MACE-MPA-0 (machine-learned potential) run on Cs2CdS2 (Ibam), +1.6% biaxial strain in the (010) plane finished: total energy per atom referenced to zero strain = 2.238 meV atom⁻¹, avg. in-plane stress (+ = tension) = 0.609 GPa
GFN1-xTB (tight binding) run on Al5As4Sb (I-4m2), ε_[001] = -0.5%, uniaxial finished: V/N = 22.4 A^3/atom
GGA-PBEsol run on Cs2Rb2KNa3S4 (Fmm2) finished: bulk elastic modulus = 21 GPa
GGA-PBEsol run on GeSi7 (P-4m2), (001) plane strained biaxially by +3% finished: total energy per atom referenced to zero strain = 17.39 meV atom⁻¹, avg. in-plane stress (+ = tension) = 4.297 GPa
EAM (force field) run on Au5Ag (Cmmm), ε_[010] = +0.5%, uniaxial finished: V/N = 16.9 A^3/atom
PET-OMAD-S (machine-learned potential) run on LaYSc2Au4Ga4 (C2/m) finished: lowest Γ-point phonon frequency excluding acoustic modes (imaginary reported as negative) = 26.31 cm^-1
DFT-LDA run on Mn3Sn2Al (Cmmm) (remark: not the ground state; doubtful: it includes the strain energy of another functional's geometry) finished: formation energy per atom = 0.37 eV atom⁻¹
r²SCAN run on BeZnGe2As4 (I-4), ε_[110] = -0.5%, uniaxial finished: V/N = 21.1 A^3/atom
HSE run on Cd4Pt2InAl (P-6m2), with the lattice vectors of Mg4Pt2InAl finished: calculated bandgap energy = 0.00 eV
GGA-PBEsol run on K2MgGeSeS3 (Cm) finished: bulk elastic modulus = 27 GPa
PET-OMat-S (machine-learned potential) run on Sr6PtAg (Amm2) finished: V/N = 40.7 A^3/atom
PET-MAD-S 1.6 (machine-learned potential) run on In3GaTeS3 (Pm) finished: Hill shear modulus = 17.13 GPa, modulus of elasticity (Hill average) = 41.98 GPa, isotropic Poisson ratio (VRH) = 0.225, polycrystalline longitudinal sound velocity = 3.079 km s⁻¹, v_t (polycrystal) = 1.833 km s⁻¹, Θ_D (elastic) = 204.0 K
r²SCAN run on chalcopyrite magnesium silicon arsenide, under +3.6% shear between [001] and [100] finished: calculated E_g^dir = 1.451 eV; vs measured: unstrained MgSiAs2 (I-42d): band gap 1.83 eV
r²SCAN run on CdZnSSe (P-4m2) finished: lowest Γ-point phonon frequency excluding acoustic modes (imaginary reported as negative) = 45.10 cm^-1, direction-averaged optical dielectric constant = 6.015, zero-frequency electronic refractive index (directional average) = 2.453
PET-OMat-S (machine-learned potential) run on CuSn2Sb (R-3m) finished: C44 = 28.05 GPa, isotropic Poisson ratio (VRH) = 0.367, polycrystalline longitudinal sound velocity = 3.292 km s⁻¹, v_t (polycrystal) = 1.509 km s⁻¹, Θ_D (elastic) = 174.4 K
SOGGA run on Ti3MoNi2 (P4/mmm) finished: calculated bandgap energy = 0.00 eV